Simulation summary

| crystal | space group | functional | V/N [Å3/atom] | lab value |
|---|---|---|---|---|
| La2MgO4 | Cmce | DFT (r2SCAN) | 13.7 | - |
| orthorhombic Rh2Sn | Pnma | DFT (r2SCAN) | 15.7 | volume 15.94 Å³/atom (diffraction) |
| rhombohedral Na4Ge2Si3O12 | R-3c | DFT (r2SCAN) | 11.0 | - |
| Ca2Ni3Si2 | Pmma | DFT (r2SCAN) | 17.2 | - |
| orthorhombic CaCoO3 | Cmcm | DFT (r2SCAN) | 9.9 | - |
| rhombohedral ZnGaAsS | R3m | r2SCAN+rVV10 | 21.0 | - |
| Ta7Mo | Cmmm | DFT (r2SCAN) | 17.7 | - |
| Pt2Bi3Se | P-3m1 | r2SCAN+rVV10 | 25.3 | - |
| tetragonal La5HgTe4 | I4/m | r2SCAN+rVV10 | 33.6 | - |
| tetragonal Sr3Sn4Bi | I4/mcm | r2SCAN+rVV10 | 31.9 | - |
| rhombohedral ordered TbSe0.5S0.5 | R-3m | DFT (r2SCAN) | 22.7 | - |
| orthorhombic SrRu2B2 | Fddd | DFT (r2SCAN) | 15.2 | - |